Simulation summary

| crystal | symmetry | case | method | remark | result | measured |
|---|---|---|---|---|---|---|
| trigonal lanthanum sesquioxide | P-3m1 | +2.4% biaxial strain in the (10-10) plane | HSE06@PBE | - | computed bandgap energy 5.6 eV | unstrained La2O3 (P-3m1): band gap = 6.0 eV |
| NbWMoSi6 | Fmm2 | -2.4% biaxial strain in the (001) plane | PET-MAD-S 1.6 (machine-learned potential) | - | volume per atom 13 Å3/atom | - |
| trigonal cobaltous chloride | P-3m1 | - | DFT (LDA) | - | volume per atom 17 Å3/atom | CoCl2 (R-3m): volume = 21.09 Å³/atom (diffraction) |
| alpha-zirconium | P6_3/mmc | - | DFT (PBEsol) | - | min. optical phonon freq. at Γ (imag. as negative) 66.54 cm⁻¹ | - |
| tetragonal Fe2CoNi | P4/mmm | +1% biaxial strain in the (001) plane | DFT (PBE) | - | volume per atom 12 Å3/atom | - |
| rhombohedral AgAlSSe | R3m | - | DFT (PBE) | without LO-TO splitting | ω_max(Γ) 510 cm⁻¹ | - |
| rhombohedral SnGe | R-3m | - | DFT (PBE) | doubtful | mean density of states in a window of roughly ±0.2 eV centred on E_F 0.062 states/eV per atom | - |
| monoclinic Er4Gd2Zn2Si7 | C2/m | - | PBE+U | - | a 10.42 Å; lattice constant b 4.020 Å; unit-cell edge length c 14.39 Å; lattice parameter β (conventional cell) 92.80 ° | - |
| trigonal La2S2Se | P-3m1 | - | PBE+SOC | - | computed bandgap energy 1.6 eV | - |
| monoclinic ZrTiNb2N4 | C2/m | - | DFT (PBE) | - | volume per atom 11 Å3/atom | - |
| beta-Fe2PO5 | I4_1/amd | at 5 GPa | DFT (r2SCAN) | - | volumetric strain -2.644 % | - |
| Ba2La2MnO6 | I4/mmm | -1% uniaxial strain along [110] | MACE-MPA-0 (machine-learned potential) | - | volume per atom 17 Å3/atom | - |